Simulation summary

With PET-OMat-S (machine-learned potential), we obtain for VNbN2 in P-6m2 (+3% biaxial strain in the (11-20) plane) a V/N of 10 Å^3/atom. With PBE, we obtain for AuIn4 in I4/mmm (remark: without LO-TO splitting) an ω_max(Γ) of 110 cm⁻¹. With PBEsol, we obtain for beta-Sn in I41/amd (+1.5% biaxial strain in the (001) plane) an average DOS within approximately ±0.2 eV of the Fermi level of 0.476 states/eV per atom, a mean carrier speed at the Fermi energy of 12.83 10⁵ m/s, an E_strained − E_unstrained of 3.695 meV/atom and a mean in-plane stress σ∥ (positive = tensile) of 1.584 GPa. With GW (G₀W₀@PBE), we obtain for GaAlO3 in R32 (under 5 GPa pressure) a calculated bandgap energy of 6.2 eV. In the lab, GaAlO3 (alloy, R-3c) shows a band gap of 6.45 eV (film, XPS energy-loss onset). Calculations on NiIn4AuSn4 in C2 with PBEsol yield a V/N of 23 Å^3/atom. With PBEsol, we obtain for Nb2O5 in P2/m (uniaxial [010] strain of -2%) a calculated bandgap energy of 1.9 eV. When unstrained Nb2O5 (monoclinic, P2/m) is measured, the band gap is 3.1 eV (powder, diffuse reflectance spectroscopy). With PBEsol, we obtain for GeSnO4 in Cmmm (-1.5% uniaxial strain along [010]) a first-shell Sn bond distance (max.) of 2.048 Å and an average lateral strain of 0.149 %. Calculations on Ru2PtNi in Pmmm with PET-OMat-S (machine-learned potential) yield a V/N of 14 Å^3/atom. Calculations on BiSbSe2Te in R3m with GW (G₀W₀@PBEsol) yield a calculated bandgap energy of 0.6 eV. Measurements on BiSbSe2Te (tetradymite solid solution, R-3m) find a band gap of 0.3 eV (77 K, scanning tunneling spectroscopy). With PBEsol, we obtain for rock-salt SnSe in Fm-3m a ρ_calc of 6.227 g/cm³, a ⟨dNN⟩ of 2.976 Å, an a-axis length of 5.952 Å and an average nearest-neighbor distance at the 6-coordinate Sn site of 2.976 Å. In experiments on it, a = 6.02 Å (halite, 298 K). In experiments on SnSe (orthorhombic distorted rock salt, Pnma), the density is 6.18 g/cm³ (300 K). With PBE, we obtain for ordered Ga1.5Al0.5O3 in R3 ((0001)-plane biaxial strain: -3%) a V/N of 9 Å^3/atom. Calculations on TlBiS2 in R-3m (uniaxial [11-20] strain of -1.2%) with PBEsol yield a lowest optical-branch frequency at the BZ center (negative for an imaginary mode) of 43.07 cm⁻¹. With vdW-DF-cx, we obtain for ordered MoS1.5Te0.5 in Imm2 (under 2 GPa pressure) (remark: doubtful) an effective mass of electrons of 0.65 mₑ. Calculations on LiMg in P-6m2 with CHGNet 0.3.0 (machine-learned potential) yield a lowest optical-branch frequency at the BZ center (negative for an imaginary mode) of 126.5 cm⁻¹. With PBEsol, we obtain for cubic HgF2 a bulk modulus B of 102 GPa. In experiments on HgF2 (Fm-3m), the bulk modulus is 94.4 GPa (powder, high-pressure X-ray diffraction). With PBEsol, we obtain for Li4CdGeO4 in C2/m an average DOS within approximately ±0.2 eV of the Fermi level of 0.203 states/eV per atom. With rev-vdW-DF2, we obtain for C15 YAl2 a V/N of 20 Å^3/atom. Calculations on Al3As2Sb in Cm ((001)-plane biaxial strain: +1%) with PBEsol yield an E_strained − E_unstrained of 1.676 meV/atom and a mean in-plane stress σ∥ (positive = tensile) of 1.097 GPa. Calculations on HfZr3Se8 in Amm2 with LAK yield a hole eff. mass (directional harmonic avg.) of 0.347 mₑ. With PBE, we obtain for SnSi2Ge3 in Imm2 (+2.4% biaxial strain in (001), no Poisson relaxation) (remark: without LO-TO splitting) an ω_max(Γ) of 361 cm⁻¹. Calculations on zinc-blende ZnO with PBEsol0 yield a calculated bandgap energy of 2.6 eV. Experiment gives it a band gap of 3.27 eV (zinc blende). Calculations on MgPbGe2N4 in Cm with PBE yield an effective mass of electrons of 0.58 mₑ. Calculations on pyrite-type SnO2 in Pa-3 (+2% biaxial strain in the (111) plane, other dimensions held) with GLLB-SC yield a calculated lowest direct bandgap of 1.780 eV. As measured, unstrained SnO2 (P42/mnm) has a band gap of 3.64 eV. With r2SCAN, we obtain for Ni6GeSi2 in P-62m an average DOS within approximately ±0.2 eV of the Fermi level of 0.395 states/eV per atom. With EAM (force field), we obtain for Ti2Ni2Cu2Al9 in P3m1 (+1.12% shear strain between [0001] and [11-20]) an E_strained − E_unstrained of 0.059 meV/atom and a σ_shear of 0.100 GPa. Calculations on Gd2Rh3Ga9 in Cmcm with PBE+U yield a maximum site-projected spin moment of 6.920 μB. Calculations on Al in R-3m with rSCAN yield an average DOS within approximately ±0.4 eV of the Fermi level of 0.213 states/eV per atom. Calculations on Cu3Ga in Pm-3m with LDA yield a lowest optical-branch frequency at the BZ center (negative for an imaginary mode) of 161.2 cm⁻¹. With TPSS, we obtain for CoNb3S6 in P6_322 an average DOS within approximately ±0.4 eV of the Fermi level of 0.458 states/eV per atom. Calculations on Cs2AgYCl6 in Fm-3m with PBEsol yield a hole eff. mass (directional harmonic avg.) of 0.836 mₑ. Calculations on ordered Cd0.5Zn0.5O in P3m1 with AM05 yield a V/N of 14 Å^3/atom. With PBEsol, we obtain for ordered CdS0.6Se0.4 in R3m ((11-20)-plane biaxial strain: -1%) an a-axis length of 4.169 Å, a c lattice constant of 50.87 Å, a ρ_calc of 5.254 g/cm³, a ⟨dNN⟩ of 2.534 Å, a min. Se–1NN distance of 2.597 Å and a first-shell Se bond distance (max.) of 2.625 Å.